Ca5Ta4O15 [P-3c1] by HSE06 -> calculated band gap 5.26 eV
SrPt2SnSi [P4/nmm] by HSE06 -> calculated band gap 0.00 eV
Cu4SnP10 [R3m] by r2SCAN -> calculated band gap 0.59 eV
Ra2SrIrO6 [Fm-3m] by HSE06 -> calculated band gap 1.84 eV
La2MnRhSi4 [Amm2] by HSE06 -> calculated band gap 0.00 eV
Na2NdDyS4 [P2/m] by r2SCAN (remark: 4f levels left out) -> calculated band gap 2.56 eV
Li2TlInF6 [R-3] by HSE06 -> calculated band gap 5.76 eV
NaSrBeF5 [C2/c] by HSE06 -> calculated band gap 8.57 eV
KNaYCl5 [C2/c] by HSE06 -> calculated band gap 6.23 eV
VNi3 [Pmmn] by r2SCAN -> calculated band gap 0.00 eV
Zr2CSb [P63/mmc] by r2SCAN -> calculated band gap 0.00 eV
Rb6CaBr8 [R-3] by HSE06 -> calculated band gap 5.39 eV
KTl2AuO2 [Pnnm] by HSE06 -> calculated band gap 0.97 eV
Cs2K2SI2 [I4/mmm] by HSE06 -> calculated band gap 2.52 eV
Sc3Zr2In4 [C2/m] by r2SCAN -> calculated band gap 0.00 eV
Ba2CrTe3 [Pnma] by HSE06 -> calculated band gap 0.27 eV
Fr2AgScCl6 [Fm-3m] by HSE06 -> calculated band gap 4.92 eV
CaCu3Ge4O12 [Im-3] by HSE06 -> calculated band gap 3.84 eV
In6WO12 [R-3] by HSE06 -> calculated band gap 3.70 eV
LiAuSe [Fddd] by HSE06 -> calculated band gap 2.34 eV
potassium lead copper nitrite (K2PbCu(NO2)6) [Fmmm] by HSE06 -> calculated band gap 2.15 eV
platinum(IV) oxide (PtO2) [Pa-3] by HSE06 -> calculated band gap 1.25 eV [experiment: PtO2 (P-3m1): band gap 1.8 eV (nanostructure, quoted from Jin et al.)]
aluminum oxide chloride (AlOCl) [Pca21] by r2SCAN+rVV10 -> calculated band gap 4.77 eV
LaCo6Zn6 [Immm] by r2SCAN -> calculated band gap 0.00 eV
La6Si2Bi [Immm] by r2SCAN -> calculated band gap 0.00 eV
Ba2SnS3F2 [Pnma] by HSE06 -> calculated band gap 3.46 eV [experiment: Ba2SnS3F2 (orthorhombic): band gap 3.21 eV (powder)]
Bi4Mg(P2O7)4 [P1] by HSE06 -> calculated band gap 1.19 eV
KAcO2 [R-3m] by HSE06 -> calculated band gap 4.54 eV
Na2AmSe3 [C2/m] by HSE06 -> calculated band gap 0.00 eV
RbAg2YCl6 [R3] by HSE06 -> calculated band gap 3.93 eV
CaPdF4 [I-4m2] by HSE06 -> calculated band gap 4.01 eV
NaCa2SbCl8 [P2/m] by r2SCAN+rVV10 -> calculated band gap 3.29 eV